Crystal & Space group & System & Theory & Remark & Computed smallest direct gap [eV] & measured \\
\hline
Li5AgCl6 & P-3m1 & ε = -4.5% along [1-100], all other strain components zero & WC & - & 3.417 & - \\
WZ indium monoarsenide & - & +2% biaxial strain parallel to (0001) & r²SCAN+D3(BJ) & doubtful: the gap is so narrow that the bands may be crossed or inverted & 0.055 & InAs (wurtzite, P63mc): band gap = 0.48 eV (nanostructure, 10 K, polarized photocurrent spectroscopy) \\
rock-salt lithium hydride & - & - & HSE06@PBE & - & 3.970 & - \\
BaMg2Bi2 & P-3m1 & at the lattice parameters of SrMg2Bi2 & GGA-PBEsol & - & 0.716 & - \\
HfZr3S8 & P1 & - & HSE06@PBE & - & 2.082 & - \\
hexagonal GST147 & P-3m1 & - & HSE & doubtful: the step to a band edge, which was taken from another method's bands, may not hold here & 0.298 & - \\
WMoSe4 & P-3m1 & under biaxial strain of +4.5% in the (0001) plane, other dimensions fixed & PBE0@PBE & - & 2.175 & unstrained WMoSe4 (alloy, P63/mmc): smallest direct gap = 1.6 eV (80 K, reflectance) \\
CuScSn2O6 & Amm2 & - & HSE03 & - & 1.787 & - \\
InGa7Se7S & P3m1 & +2.25% shear strain between [1-100] and [0001] & LDA & - & 0.736 & - \\
LiAsNF & R3m & - & PBE+D3(BJ) & - & 2.413 & - \\
boron nitride & Fmm2 & ε_[010] = +2%, uniaxial & GW (G₀W₀@PBE) & - & 6.271 & BN (hexagonal layered, P63/mmc): smallest direct gap = 6.36 eV (film, 300 K, photocurrent excitation spectroscopy) \\
Al2NP & P-6m2 & - & rev-vdW-DF2 & - & 0.872 & - \\
In2GaAlO6 & Cm & under biaxial strain of -3.6% in the (100) plane, other dimensions fixed & HSE06@PBE & - & 3.733 & - \\
LiBaAs & P-6m2 & -2.4% biaxial strain parallel to (0001) & GW (G₀W₀@PBEsol) & - & 1.061 & - \\
MgCdS2 & P3m1 & - & HSE06@PBE & - & 2.798 & - \\
Sr6CN2Te & P4/mmm & - & PBEsol0 & - & 1.297 & - \\